Within optB88-vdW, Nb₃Au (space group Pm3̄n) (using the Nb₃Ir cell parameters) is found to have a near-Fermi-level density of states (DOS, window half-width ≈ 0.2 eV) of 1.329 states/eV per atom.
ScGaAl2N4 (space group P-42m) was studied in r2SCAN, where its softest optical mode frequency at q = 0 (negative if unstable) equals 230.2 cm^-1.
Within PBE, BaSrTi2O6 (space group Fm-3m) (-1.6% uniaxial strain along [001]) is found to have a ΔE vs. the undeformed cell of 2.661 meV/atom and a uniaxial stress σ (positive in tension) of -4.218 GPa.
zirconium monoarsenide (space group F4̄3m) was studied in PBE (remark: doubtful: it includes the strain energy of another functional's geometry), where its total energy with respect to the P63/mmc structure equals 717.4 meV/atom.
AuCuIn₂ (space group P3̄m1) was studied in PBE, where its ρ_calc equals 9.544 g/cm3, its average nearest-neighbour interatomic distance equals 2.707 Å, its cell parameter a equals 4.311 Å, its lattice constant c equals 5.299 Å and its average distance from the In site to its 6 nearest neighbors equals 2.821 Å.
Within PET-OMat-S (machine-learned potential), AlGaO₃ (space group R3̄) is found to have a volume of 9.4 Å³ per atom.
ScGaAs₂ (space group P3m1) was studied in PBEsol, where its ρ_calc equals 4.356 g/cm3, its average nearest-neighbour interatomic distance equals 2.513 Å, its cell parameter a equals 4.097 Å, its lattice constant c equals 13.87 Å and its average distance from the As site to its 4 nearest neighbors equals 2.542 Å.
T′-Nd2CuO4 (space group I4/mmm) (+3.6% shear strain between [100] and [001]) was studied in PBE, where its net magnetic moment μ equals 0.81 μB/atom.
ZrTi₂TaVN₅ (space group Imm2) (uniaxial [001] strain of -1.5%) was studied in SevenNet-0 (machine-learned potential), where its volume equals 10.3 Å³ per atom.
PdSi4 (space group Ccce) was studied in LDA, where its near-Fermi-level density of states (DOS, window half-width ≈ 0.4 eV) equals 0.229 states/eV per atom.
CdBiS₂Cl (space group Pnma) (-3% biaxial (100) strain at constant perpendicular cell length) was studied in PBE, where its conduction-band effective mass equals 0.41 mₑ.
K₄CrPtF₁₂ (space group R3̄m) was studied in r2SCAN (remark: doubtful), where its near-Fermi-level density of states (DOS, window half-width ≈ 0.4 eV) equals 0.219 states/eV per atom and its spin polarization around the Fermi energy equals 85.07 %.
MnP-type IrSi (space group Pnma) was studied in r2SCAN+rVV10 (remark: doubtful: it includes the strain energy of another functional's geometry), where its formation enthalpy equals -0.74 eV per atom. In experiments on it, the formation enthalpy is -128.8 kJ/mol, or -0.6675 eV/atom (powder, high-temperature direct synthesis calorimetry).
Within PBE, In₆GaAs₇ (space group R3m) (+1% biaxial (0001) strain at constant perpendicular cell length) is found to have an average nearest-neighbour interatomic distance of 2.655 Å, a shortest As–neighbor distance in the first coordination shell of 2.505 Å and a distance from As to its farthest first-shell neighbor of 2.695 Å.
Within MACE-MPA-0 (machine-learned potential), iron monoantimonide (space group P6₃/mmc) is found to have a volume of 17.7 Å³ per atom.
Within PBE, PtCoNi2Ge2Si2 (space group Pm) (-1.5% biaxial strain in the (010) plane) is found to have a volume of 13.5 Å³ per atom.
Within r2SCAN, Pb3Zr2TiO9 (space group Pm) (-0.8% biaxial strain in the (010) plane) is found to have a ΔE vs. the undeformed cell of 1.482 meV/atom and a ⟨σ_∥⟩ (tension positive) of -1.863 GPa.
vanadium disulfide (space group R3m) (using the NbS₂ cell parameters) was studied in PBE+D3(BJ), where its net magnetic moment μ equals 0.27 μB/atom.
Within LDA, TaMo₃ (space group Cmmm) is found to have a near-Fermi-level density of states (DOS, window half-width ≈ 0.2 eV) of 0.469 states/eV per atom and an average v_F of 7.289 10⁵ m/s.
Within LDA, a two-dimensional structure of Si₃H (strained +2% along both in-plane axes) is found to have a ΔE vs. the undeformed cell of 7.923 meV/atom and a mean in-plane stress (σ_xx + σ_yy)/2 (negative in compression) of 4.135 N/m.
Within PBEsol, L12 MgAg₃ (space group Pm3̄m) is found to have a near-Fermi-level density of states (DOS, window half-width ≈ 0.2 eV) of 0.285 states/eV per atom and an average v_F of 11.96 10⁵ m/s.
Within r2SCAN, ordered TiSi₀.₅Ge₀.₅O₄ (space group Imm2) (-2% isotropic strain within the (001) plane) is found to have a distance from Ge to its farthest first-shell neighbor of 1.906 Å and a perpendicular strain ε_⊥ along the (001) normal of 1.417 %.
Within r2SCAN, BaMnSb2 (space group I4/mmm) (-1.5% uniaxial strain along [110]) is found to have a net magnetic moment μ of 0.00 μB/atom.
Within r2SCAN+D4, Ga2PSb (space group P-4m2) (on the lattice of Ga2AsSb) is found to have a calculated E_gap of 0.30 eV.